VB [No. 141] | r²SCAN | volume per atom 9.0 Å^3/atom; vs measured: VB (Cmcm): volume 9.43 Å³/atom (diffraction)
BaIr2O6 [No. 162], neutral Ir vacancy defect, 27-atom cell | BLYP | density of states within about 0.4 eV of the Fermi energy 0.624 states/eV per atom